| Compound | Symmetry | System | Method | Remark | Result | measured |
|---|---|---|---|---|---|---|
| half-Heusler ScPtSb | - | - | GGA-PBEsol | - | theoretical density 9.557 g/cm^3; mean nearest-neighbor separation 2.733 Å; lattice constant a 6.312 Å; mean distance d_avg of the 8 nearest atoms from the Pt site 2.733 Å | a = 6.312 Å (powder) |
| ZrSi4C5 | R3m | - | GGA-PBE | - | theoretical density 3.775 g/cm^3; mean nearest-neighbor separation 1.928 Å; lattice constant a 3.172 Å; c 39.93 Å; mean distance d_avg of the 4 nearest atoms from the Zr site 2.136 Å | - |
| zinc-blende GaAs | F-43m | - | r²SCAN | - | theoretical density 5.272 g/cm^3; mean nearest-neighbor separation 2.455 Å; lattice constant a 5.670 Å; mean distance d_avg of the 4 nearest atoms from the Ga site 2.455 Å | density 5.316 g/cm³ (zincblende, 300 K), a = 5.653 Å (zincblende, 300 K) |
| SrCaZr2O6 | Fm-3m | - | GGA-PBEsol | - | theoretical density 4.830 g/cm^3; mean nearest-neighbor separation 2.229 Å; lattice constant a 8.235 Å; mean distance d_avg of the 6 nearest atoms from the Zr site 2.059 Å | - |
| Ge2InSbTe5 | R3m | - | rev-vdW-DF2 | - | theoretical density 6.235 g/cm^3; mean nearest-neighbor separation 2.928 Å; lattice constant a 4.233 Å; c 52.51 Å; mean distance d_avg of the 6 nearest atoms from the In site 3.038 Å | Ge2InSbTe5 (trigonal, P-3m1): density 6.4356 g/cm³ (X-ray density from lattice parameters) |
| Ga6PAs3Sb2 | P3m1 | - | GGA-PBE | - | theoretical density 6.086 g/cm^3; mean nearest-neighbor separation 2.664 Å; lattice constant a 3.782 Å; c 20.21 Å; average distance from the Ga site to the atoms in its nearest-neighbour shell 2.742 Å | - |
| VMoC | I-4m2 | - | GGA-PBEsol | - | theoretical density 7.570 g/cm^3; mean nearest-neighbor separation 1.995 Å; lattice constant a 4.157 Å; c 8.068 Å; mean distance d_avg of the 3 nearest atoms from the V site 2.051 Å | - |
| Sr2TiSnO6 | P4mm | - | DFT-LDA | - | theoretical density 5.891 g/cm^3; mean nearest-neighbor separation 2.078 Å; lattice constant a 5.565 Å; c 3.985 Å; mean distance d_avg of the 8 nearest atoms from the Sr site 2.753 Å | - |
| WTi2 | I4/mmm | - | GGA-PBEsol | - | theoretical density 9.658 g/cm^3; mean nearest-neighbor separation 2.688 Å; lattice constant a 3.191 Å; c 9.440 Å; mean distance d_avg of the 8 nearest atoms from the Ti site 2.787 Å | - |
| HfSnS4 | R-3m | - | GGA-PBEsol | - | theoretical density 5.557 g/cm^3; mean nearest-neighbor separation 2.624 Å; lattice constant a 4.398 Å; c 22.77 Å; mean distance d_avg of the 10 nearest atoms from the S site 3.024 Å | - |
| Pd2InSb | Pmma | - | GGA-PBE | - | theoretical density 9.537 g/cm^3; mean nearest-neighbor separation 2.737 Å; lattice constant a 5.257 Å; cell parameter along the b axis 5.265 Å; c 5.654 Å; mean distance d_avg of the 7 nearest atoms from the Pd site 2.859 Å | - |
| Pb2TaSnO6 | P4/mmm | - | GGA-PBE | - | theoretical density 9.451 g/cm^3; mean nearest-neighbor separation 2.201 Å; lattice constant a 4.131 Å; c 8.342 Å; mean distance d_avg of the 6 nearest atoms from the Ta site 2.035 Å | - |
| LaPt3B | P6/mmm | - | GGA-PBEsol | - | theoretical density 14.85 g/cm^3; mean nearest-neighbor separation 2.413 Å; lattice constant a 5.465 Å; c 6.353 Å; average distance from the La site to the atoms in its nearest-neighbour shell 3.162 Å | - |
| Mo3W5N8 | P-3m1 | - | GGA-PBE | doubtful: the cells may differ in a second way, such as a distortion that only some of them made, so their differences needn't come from the stated change | theoretical density 13.45 g/cm^3; mean nearest-neighbor separation 2.184 Å; lattice constant a 5.711 Å; c 5.767 Å | - |
| Pb3SnSe4 | P4/mmm | - | GGA-PBEsol | - | theoretical density 7.865 g/cm^3; mean nearest-neighbor separation 3.014 Å; lattice constant a 4.282 Å; c 12.16 Å; mean distance d_avg of the 6 nearest atoms from the Se site 3.032 Å | - |
| RuNiGeSi | Pm | - | DFT-LDA | - | theoretical density 8.394 g/cm^3; mean nearest-neighbor separation 2.335 Å; lattice constant a 5.605 Å; cell parameter along the b axis 3.046 Å; c 6.036 Å; cell angle beta (conventional cell) 90.61 degrees | - |
| ZnS | P63/mmc | - | GGA-PBEsol | - | theoretical density 5.046 g/cm^3; mean nearest-neighbor separation 2.521 Å; lattice constant a 3.567 Å; c 5.818 Å; smallest separation between any zinc atom and another atom 2.521 Å | ZnS (β, hexagonal 6mm, P63mc): density 4.1 g/cm³ (single crystal) |
| NiCu2 | I4/mmm | - | GGA-PBE | - | theoretical density 8.909 g/cm^3; mean nearest-neighbor separation 2.517 Å; lattice constant a 2.539 Å; c 10.74 Å; mean distance d_avg of the 12 nearest atoms from the Ni site 2.525 Å | - |
| AlIn3P4 | P-43m | -1% uniaxial strain along [110] | GGA-PBEsol | - | theoretical density 4.300 g/cm^3; mean nearest-neighbor separation 2.440 Å; minimum distance from In to its nearest neighbors 2.530 Å; longest In–X distance (X = first-shell neighbor) 2.536 Å; average lateral strain 0.279 % | - |
| LuTaO4 | P-4m2 | - | GGA-PBE | - | theoretical density 10.14 g/cm^3; mean nearest-neighbor separation 2.079 Å; lattice constant a 3.570 Å | LuTaO4 (phase not stated): density 9.75 g/cm³ |
| Ba2Zr2V3O12 | R-3 | - | GGA-PBEsol | - | theoretical density 5.800 g/cm^3; mean nearest-neighbor separation 1.981 Å; lattice constant a 5.327 Å; c 28.03 Å; average distance from the V site to the atoms in its nearest-neighbour shell 1.896 Å | - |
| cubic ZrN | - | +3% biaxial strain in the (001) plane | GGA-PBEsol | - | theoretical density 7.050 g/cm^3; mean nearest-neighbor separation 2.253 Å; minimum distance from Zr to its nearest neighbors 2.253 Å; longest Zr–X distance (X = first-shell neighbor) 2.346 Å; εzz (z normal to the (001) plane) -1.082 % | unstrained ZrN (fcc, Fm-3m): density 7.09 g/cm³ |
| HfZr3Se8 | P-4m2 | - | GGA-PBE | - | theoretical density 6.205 g/cm^3; mean nearest-neighbor separation 2.692 Å; lattice constant a 4.640 Å; c 13.47 Å; mean distance d_avg of the 2 nearest atoms from the Se site 2.692 Å | - |
| Cd4SeTe3 | Pmm2 | - | GGA-PBEsol | - | theoretical density 5.780 g/cm^3; mean nearest-neighbor separation 2.729 Å; lattice constant a 4.530 Å; cell parameter along the b axis 9.064 Å; c 6.377 Å; smallest separation between any cadmium atom and another atom 2.654 Å | - |